DFT results

Crystal & Symmetry & Case & Theory & Remark & Result & experiment \\
\hline
rhombohedral InGa$_2$AlO$_6$ & No. 146 & [0001], [11-20] shear strain component = +2.25% & MACE-MPA-0 (machine-learned potential) & - & strain energy E$_s$ 1.194 meV/atom; tangential stress 1.635 GPa & - \\
tetragonal protactinium(IV) bromide & No. 141 & - & r2SCANh+D4 & - & net spin moment 0.2 μB/atom & - \\
hexagonal Ca$_3$S$_2$Se & No. 187 & - & DFT-LDA & - & CBM effective mass 0.57 m0 & - \\
cubic hafnium(IV) oxide & No. 225 & - & DFT-LDA & - & volume 10 Å³ per atom & volume 11.15 Å³/atom (diffraction) \\
rhombohedral VTiCN & No. 160 & - & GFN1-xTB (tight binding) & - & volume 9 Å³ per atom & - \\
tetragonal LuCu$_2$Si$_2$ & No. 139 & in the CaCu$_2$Si$_2$ lattice & DFT (PBEsol) & - & ρλ along the c-axis 12.97 10⁻¹⁶ Ω m² & - \\
tetragonal Al$_2$AsP & No. 115 & +3% strain along [001], no Poisson relaxation & PBE0@PBE & - & calculated VBM–CBM gap 2.5 eV & - \\
ZrSiO4 & P4/nbm & +4.5% shear strain between [100] and [001] & GW (G0W0@PBE) & - & calculated lowest direct bandgap 5.152 eV & - \\
monoclinic ScTiCu$_2$ & No. 6 & in the ScZrCu$_2$ lattice & DFT (PBE) & - & calculated VBM–CBM gap 0.0 eV & - \\
γ-titanium monoaluminide & - & - & r2SCAN meta-GGA & without LO-TO splitting & ω$_{max}$(Γ) 316 cm-1 & - \\
YNbO4 & Cmmm & - & mBJ & - & calculated lowest direct bandgap 3.402 eV & YNbO4 (monoclinic fergusonite, C2/c): band gap 4.55 eV (powder, UV-vis diffuse reflectance) \\
Si2Ge2SSe7 & Cm & - & rev-vdW-DF2 & - & volume 22 Å³ per atom & - \\
rhombohedral Cu$_2$Cd$_3$P$_{10}$ & No. 160 & +1% strain along [1-100], no Poisson relaxation & DFT (PBEsol) & - & mean nearest-neighbour distance 2.279 Å; minimum first-shell distance around P 2.186 Å; largest P–ligand distance in the first coordination shell 2.317 Å & - \\
monoclinic NaFe$_{11}$O$_{17}$ & No. 8 & - & r2SCAN meta-GGA & - & maximum local spin moment 4.060 μ_B & - \\
NiZnSn2 & P-3m1 & at 2.5 GPa & DFT (PBEsol) & - & density of states within about 0.2 eV of the Fermi energy 0.370 states/eV per atom; average Fermi velocity 9.152 10⁵ m/s & - \\
SrHgBr3 & R3c & - & DFT (PBEsol) & without LO-TO splitting & ω$_{max}$(Γ) 130 cm-1 & - \\
α-silver orthovanadate & - & biaxially strained by -2.25% in the (001) plane, cell otherwise fixed & HSE06 hybrid DFT & - & calculated VBM–CBM gap 2.0 eV & - \\
cubic AgCu$_2$Sn & No. 216 & - & revPBE & - & density of states within about 0.2 eV of the Fermi energy 0.232 states/eV per atom; average Fermi velocity 11.40 10⁵ m/s & - \\
MoSeTe & - & nanosheet & RPBE & doubtful & density of states within about 0.2 eV of the Fermi energy 0.186 states/eV per atom & - \\
tetragonal V$_5$B$_2$Si & No. 140 & -1.2% [100] uniaxial strain & DFT (PBEsol) & - & volume 11 Å³ per atom & unstrained V5B2Si (I4/mcm): volume 11.38 Å³/atom (diffraction) \\
monoclinic Sr$_2$InTaN$_4$ & No. 12 & - & PET-MAD-S 1.6+D3(BJ) (machine-learned potential) & without LO-TO splitting & ω$_{max}$(Γ) 657 cm-1 & - \\
CaCu5-type YNi$_5$ & - & - & DFT (PBE) & - & density of states within about 0.2 eV of the Fermi energy 0.980 states/eV per atom; spin polarisation in the vicinity of the Fermi level -24.49 %; maximum local spin moment 0.371 μ_B & - \\
alpha-elemental tantalum & - & - & r2SCAN meta-GGA & - & volume 18 Å³ per atom & volume 18.01 Å³/atom (diffraction) \\
tetragonal Fe$_2$OSeI$_2$ & No. 99 & - & DFT (PBE) & - & ΔE$_f$ -0.4 eV/atom & - \\